Computed values

ordered TiPtAuIn0.5Al0.5 (P-4m2, tetragonal) was studied in MACE-MPA-0 (machine-learned potential), where its volume equals 16.8 Å³/atom.

Li4RaSb2 (R-3m, rhombohedral) (biaxially strained by -0.5% in the (0001) plane) was studied in PBEsol, where its volume equals 24.6 Å³/atom.

ScAsO4 (P2/c, monoclinic) was studied in PBEsol, where its volume equals 10.3 Å³/atom.

Within SG4, Lu2Sn (P63/mmc, hexagonal) is found to have a volume of 24.9 Å³/atom.

BaZnIn3 (I4mm, tetragonal) was studied in HSE06, where its volume equals 27.7 Å³/atom.

Within ωB97X, Rb2MgI4 (I4/mmm, tetragonal) is found to have a calculated smallest direct gap of 8.325 eV.

Within PBEsol, Sn8PbGe (P4/m, tetragonal) is found to have a volume of 26.1 Å³/atom.

Within HSE06, YSc4GaN6 (P-3m1, trigonal) is found to have a calculated band gap of 1.20 eV.

Within PBEsol, SrAl2TeSe3 (Aem2, orthorhombic) is found to have a bulk modulus of 31 GPa.

Within LDA, SnTe (Pnma, orthorhombic) (remark: without LO-TO splitting) is found to have a highest zone-center phonon of 135 cm-1.

Within LDA, rock-salt ZrC (Fm-3m) is found to have a volume of 12.4 Å³/atom. In experiments on it, the volume is 12.98 Å³/atom (298 K, diffraction).

Within optB86b-vdW, Ba2Pt2SnSbGe4 (Amm2, orthorhombic) (remark: doubtful: it includes the strain energy of another functional's geometry) is found to have a formation energy of -0.70 eV/atom.

Within r²SCAN, ordered BaSr0.5Ca0.5BiBr (R3m, rhombohedral) (remark: doubtful) is found to have a hole mass (harmonic mean over directions) of 3.206 m_e.

AgZrZnSn (Pmmm, orthorhombic) was studied in BLYP (remark: doubtful: it includes the strain energy of another functional's geometry), where its formation energy equals -0.16 eV/atom.

Sc2CF2 (R-3m, rhombohedral) was studied in PET-MAD-S 1.6+D3(BJ) (machine-learned potential), where its formation energy equals -2.74 eV/atom.

VHfWC3 (P-3m1, trigonal) was studied in PET-OMAD-S (machine-learned potential), where its shear modulus (Hill average) equals 165.3 GPa, its Young's modulus (Hill average) equals 416.9 GPa, its elastic constant C11 equals 505.5 GPa, its elastic constant C12 equals 167.9 GPa, its elastic constant C13 equals 203.3 GPa and its elastic constant C33 equals 456.7 GPa.

Co3PtMn4 (Im-3m, cubic) was studied in HSE06, where its magnetic moment equals 2.72 μB/atom.

ordered Mg0.25Cd0.75S0.5Se0.5 (R3m, rhombohedral) was studied in HISS, where its calculated smallest direct gap equals 1.716 eV.

Zn6PbS6Se (R3m, rhombohedral) (cell parameters taken from Zn6HgS6Se) was studied in HSE06, where its calculated smallest direct gap equals 1.891 eV.

Within PET-MAD-S 1.6 (machine-learned potential), Au3VTe4 (P-43m, cubic) (remark: without LO-TO splitting) is found to have a highest zone-center phonon of 237 cm-1.

Ti4C3N (Pm-3m, cubic) was studied in LDA, where its volume equals 9.5 Å³/atom.

ordered Cd0.375Hg0.25Zn0.375S (P3m1, trigonal) was studied in RS-DDH, where its calculated band gap equals 1.70 eV.

ordered ZnS0.75Te0.25 (Pmm2, orthorhombic) was studied in BEEF-vdW (remark: doubtful: it relaxed to a cell whose proportions differ from the given one's by over 8%), where its volume equals 24.8 Å³/atom.

Cu6SnWSe4S4 (Imm2) (+2.4% biaxial strain in the (010) plane, other dimensions held) was studied in PET-OMat-S (machine-learned potential), where its lowest optical phonon at the zone centre (negative if imaginary) equals 50.61 cm⁻¹.